SnSi5C6 (P31m, no. 157); DFT (PBEsol); lowest optical phonon frequency at Γ (imaginary shown as negative): 187.1 cm⁻¹; average high-frequency dielectric constant: 7.686; Tr(κL)/3 at 300 K: 147.1 W/(m K); lattice thermal conductivity κ⊥ (normal to c) at 300 K: 143.3 W/(m K); lattice thermal conductivity κL along c at 300 K: 154.8 W/(m K); mean phonon thermal conductivity κph at 300 K, excluding phonon-isotope scattering: 166.6 W/(m K)
Ti4N2AsSb (P-6m2, no. 187); r2SCAN meta-GGA; intrinsic resistivity at 300 K: 35.3 micro-ohm cm
GaAl3Sb4 (P-43m, no. 215); r2SCAN meta-GGA; density: 4.501 g cm⁻³; average nearest-neighbor distance: 2.670 Å; cell length a: 6.173 Å; average distance from the Sb site to its 4 nearest neighbors: 2.673 Å
Sc2HfCu (P4/mmm); MACE-MPA-0 (machine-learned potential); lowest optical phonon frequency at Γ (imaginary shown as negative): 96.39 cm⁻¹
Mg4ZnO5 (Immm), -1% biaxial strain in the (010) plane; r2SCAN meta-GGA; theoretical minimum vertical band gap: 4.476 eV
BeZn3Te4 (P-43m, no. 215), (001) plane strained biaxially by -1.5%; r2SCAN meta-GGA; theoretical minimum vertical band gap: 2.224 eV
Pb4Ta2O9 (P6_3/m, no. 176); HSE06 hybrid DFT; density: 9.088 g cm⁻³; average nearest-neighbor distance: 2.104 Å; cell length a: 5.947 Å; unit-cell parameter c: 15.92 Å; mean first-shell distance at the Pb site: 2.561 Å
Ga3BN2P2 (P-4m2, no. 115), lattice parameters set to Al3BN2P2 values; HSE06 hybrid DFT; theoretical minimum vertical band gap: 1.252 eV
Pt2AgAu5 (I4/mmm); DFT (PBEsol); formation energy from the elements: 0.01 eV atom⁻¹
CaNiAu (Imma); HSE06 hybrid DFT (remark: doubtful: it includes the strain energy of another functional's geometry); formation energy from the elements: -0.38 eV atom⁻¹
WMoS4 (P-6m2, no. 187), (0001) plane strained biaxially by +1.5%; r²SCAN+D3(BJ); theoretical bandgap energy: 0.67 eV [expt.: unstrained WMoS4 (alloy, P63/mmc): band gap = 1.4 eV (photoluminescence at ambient conditions)]
Cs4I3F (Pm-3m); r2SCAN meta-GGA; formation energy from the elements: -1.99 eV atom⁻¹
ZrTa2Al4 (I4/mmm); DFT (PBEsol) (remark: without LO-TO splitting); maximum zone-center phonon frequency (no LO-TO splitting): 428 cm⁻¹
MgCd5S6 (Cm, no. 8), (010) plane strained biaxially by -2.4%; BEEF-vdW; atomic volume: 25.4 Å^3/atom
Zr3Ti3CuSe2 (P-62m); vdW-DF2; atomic volume: 19.0 Å^3/atom
CrTiSi3C5 (P3m1, no. 156), (0001) plane strained biaxially by +0.5%; r2SCAN meta-GGA; lowest optical phonon frequency at Γ (imaginary shown as negative): 91.29 cm⁻¹
LaRhTe (F-43m, no. 216); HSE06 hybrid DFT (remark: doubtful: it includes the strain energy of another functional's geometry); formation energy from the elements: -1.43 eV atom⁻¹
HfTaZn2 (P4/mmm, no. 123); DFT (PBEsol); Debye temperature from elastic constants: 295.4 K
Pd2RhAl3 (P-3m1, no. 164); PET-OMAD-S (machine-learned potential); polycrystalline transverse sound velocity: 2.101 km s⁻¹; Debye temperature from elastic constants: 295.7 K
PtFe2Ni (R-3m, no. 166); optB86b-vdW; magnetization M: 1.58 μB per atom
Sc2AuAl3 (R-3m); MACE-MPA-0 (machine-learned potential); lowest optical phonon frequency at Γ (imaginary shown as negative): 81.43 cm⁻¹
B20 PtAl (P2_13, no. 198), under uniaxial strain of +2.4% in the [111] direction; HSE06 hybrid DFT; lowest optical phonon frequency at Γ (imaginary shown as negative): 92.26 cm⁻¹
GeSi7C2 (R3m, no. 160); DFT (PBEsol); atomic volume: 16.2 Å^3/atom
Hf2RuZn (Fm-3m, no. 225); DFT (PBEsol); DOS within ~0.2 eV of EF: 0.542 states/eV per atom; ⟨vF⟩: 4.255 10⁵ m/s; arithmetic mean of the Voigt and Reuss shear moduli: 49.01 GPa; Young's modulus (Voigt–Reuss–Hill average): 133.8 GPa; elastic stiffness c11: 216.8 GPa; elastic stiffness c12: 138.2 GPa
Ga2GeSe (I-42d, no. 122), external pressure of 4 GPa; HSE06 hybrid DFT (remark: without LO-TO splitting); maximum zone-center phonon frequency (no LO-TO splitting): 316 cm⁻¹
RuRhPtAl3 (Amm2, no. 38); HSE06 hybrid DFT; theoretical bandgap energy: 0.00 eV
Y2Ti3MnAl4C2 (Fmmm, no. 69); MACE-MPA-0 (machine-learned potential) (remark: not the ground state); formation energy from the elements: -0.38 eV atom⁻¹
Cs2ThPbSeS3 (Pm, no. 6); SG4; electron effective mass m*: 0.67 m0
NaCuHgSiSSe3 (P1, no. 1); DFT (PBEsol); electron effective mass m*: 0.10 m0
CaAl3Zn (I4mm); SevenNet-0 (machine-learned potential); elastic stiffness c44: 21.83 GPa; νH: 0.355; isotropic aggregate VP: 5.241 km s⁻¹; polycrystalline transverse sound velocity: 2.481 km s⁻¹; Debye temperature from elastic constants: 304.7 K
Y2Pt3PdAl2 (P3m1, no. 156); TPSS; DOS within ~0.2 eV of EF: 0.530 states/eV per atom
BiSAt (P2_1/m, no. 11); DFT-LDA; compression modulus: 19 GPa